{"formula": "Li2Pt", "sg": "P6/mmm", "measured": "volume = 13.46 Å³/atom (diffraction)", "xc": "PBE", "V/N [Å³ per atom]": 13.6}
{"formula": "ZrSi2", "sg": "Cmcm", "measured": "volume = 16.71 Å³/atom (diffraction)", "xc": "r2SCAN", "V/N [Å³ per atom]": 16.8}
{"formula": "MoH2", "sg": "P63mc", "xc": "r²SCAN+rVV10", "V/N [Å³ per atom]": 6.9}
{"formula": "Pt2O3F2", "sg": "C2/c", "xc": "r2SCAN", "V/N [Å³ per atom]": 11.0}
{"formula": "NaSnN", "sg": "P63mc", "measured": "volume = 17.44 Å³/atom (220 K, diffraction)", "xc": "r²SCAN+rVV10", "V/N [Å³ per atom]": 17.4}
{"formula": "GaNbO4", "sg": "C2/m", "measured": "GaNbO4 (C2): volume = 12.59 Å³/atom (diffraction)", "xc": "r²SCAN+D4", "V/N [Å³ per atom]": 12.4}
{"formula": "TaPt5Si", "sg": "P4/mmm", "xc": "r2SCAN", "V/N [Å³ per atom]": 15.5}
{"formula": "CsAu(IO3)4", "sg": "C2", "measured": "volume = 17.16 Å³/atom (293 K, diffraction)", "xc": "r2SCAN", "V/N [Å³ per atom]": 17.6}
{"formula": "CaBiO2I", "sg": "Cmcm", "xc": "r2SCAN", "V/N [Å³ per atom]": 21.7}
{"formula": "TiAs2-type HfSb2", "measured": "volume = 24.00 Å³/atom (diffraction)", "xc": "r2SCAN", "V/N [Å³ per atom]": 24.3}
{"formula": "Yb2SbH", "sg": "P4/nmm", "xc": "r²SCAN+rVV10", "V/N [Å³ per atom]": 21.1}
{"formula": "LaPa3As4", "sg": "Pm-3m", "xc": "r2SCAN", "V/N [Å³ per atom]": 25.2}